Q: What does GGA-PBE give for NbTiN₂ (space group P4/mmm) (under uniaxial strain of -2% in the [100] direction) (remark: doubtful)?
A: The E(ε) − E(0) is 3.888 meV atom⁻¹.

Q: What does GGA-PBEsol give for BiAuTe₂O₈ (space group P2)?
A: The volume per atom is 15.2 Å³/atom.

Q: What does WC give for CoVSi (space group F4̄3m) ((001) in-plane biaxial strain of -3%, no out-of-plane cell relaxation)?
A: The electron effective mass is 0.25 mₑ.

Q: What does MACE-MPA-0 (machine-learned potential) give for ZrTiN2 (space group P4/mmm)?
A: The E − E(P3m1) is 37.67 meV atom⁻¹.

Q: What does DFT-LDA give for SnCuO2 (space group P4mm) (remark: without LO-TO splitting)?
A: The highest phonon wavenumber at q = 0 (without LO–TO splitting) is 578 cm⁻¹.

Q: What does mBJ give for AlGaInSb₃ (space group P3m1)?
A: The electron effective mass is 0.06 mₑ.

Task: estimate the GGA-PBE result for nickeline (nickel monoarsenide) (space group P6₃/mmc).
Answer: volume per atom 14.7 Å³/atom
As measured, NiAs (P63/mmc) has a volume of 14.07 Å³/atom (diffraction).

Task: estimate the PBE+D3(BJ) result for Sn₅CdO₆ (space group Pmm2) (-4.5% biaxial strain parallel to (001)).
Answer: lattice parameter a 3.674 angstrom, b-axis lattice constant 10.92 angstrom, cell parameter along the c axis 4.774 angstrom, calculated density 6.953 g/cm3, average nearest-neighbour interatomic distance 2.151 angstrom and smallest first-neighbour distance of oxygen 2.109 angstrom